Formula  Space group  System  Functional  Remark  Cell volume per atom [Å^3/atom]  lab value
Nb4TaTi3Si4  C2/m  -  r2SCAN  -  16.0  -
Hf2Mn3Fe  R-3m  uniaxial strain ε = -1% along [0001]  r2SCAN  doubtful  14.3  -
Ti2AgAl3  P3m1  -  r2SCAN  -  16.7  -
TiIn  P4/mmm  -  HSE06  -  18.9  -
TiGa  P4/mmm  -  OFR2  -  16.7  -
Zr2MgIn  I4/mmm  -  HSE06  -  21.7  -
ScPd2Si2  I4/mmm  -  PBEsol  -  15.7  -
SnSi3  Cm  +1.5% biaxial strain in the (001) plane  SevenNet-0 (machine-learned potential)  -  23.8  -
SnHgSe2  R3m  -  r2SCAN+rVV10  -  29.9  -
GeBi2Te4  R-3m  uniaxial strain ε = +1.5% along [1-100]  GFN1-xTB (tight binding)  -  28.2  unstrained GeBi2Te4 (R-3m): volume = 29.61 Å³/atom (diffraction)
CaHfSb2  Cm  -  SG4  -  27.2  -
Nb3CN2  Ima2  -  PBEsol  -  11.5  -